Simulation summary

Calculations on BaZr$_9$C$_6$O$_6$ [C2/m] with DFT (r2SCAN) yield a net magnetic moment of 0.0 μB per atom.
With r2SCAN+rVV10, we obtain for La2SbN [C2/c] a density of 5.97 g/cm³, an energy above competing phases of 111 meV/atom and a cohesive energy of 5.51 eV/atom.
Calculations on magnesium scandium oxide (Mg$_2$Sc$_2$O$_5$) [Cmcm] with DFT (r2SCAN) yield a hole self-trapping energy of 0.55 eV and a depth of the self-trapped hole's level of 1.84 eV.
With r2SCAN+rVV10, we obtain for C4H4O4N4 [Pna21] a volume of 10 Å³ per atom. In the lab, C4H4O4N4 (Pna21) shows a volume of 10.91 Å³/atom (293 K, diffraction).
With DFT (r2SCAN), we obtain for HgTa4S8 [P63/mmc] a net magnetic moment of 0.0 μB per atom.
With r2SCAN+rVV10, we obtain for In3SbSe3 [Pm] a bulk modulus of 24 GPa.
Calculations on Ca$_2$GeS$_3$ [P$\bar{3}$m1] with r2SCAN+rVV10 yield a shear modulus of 44 GPa and a Young's modulus of 107 GPa.
Calculations on palladium hafnium fluoride (PdHfF$_8$) [C2/c] with r2SCAN+rVV10 yield a bulk modulus of 42 GPa.
With DFT (r2SCAN), we obtain for the (111) surface of intermetallic Ti$_2$FeCo$_3$Ga$_2$ [Pn$\bar{3}$m] a surface energy of 2.5 J/m².
With DFT (r2SCAN), we obtain for intermetallic Ca$_2$Pd$_5$Cu$_5$ [Pmmm] a density of 7.94 g/cm³, an energy above competing phases of 15 meV/atom, a cohesive energy of 4.05 eV/atom and a states at Fermi level of 0.32 per eV per atom.
With DFT (r2SCAN), we obtain for Cu$_2$Ga$_2$TeS$_3$ [C2] a calculated band gap of 1.0 eV.
Calculations on silver chromium vanadium fluoride (Ag$_8$CrV$_7$F$_{48}$) [C2/m] with hybrid DFT (HSE06) yield a calculated band gap of 0.0 eV.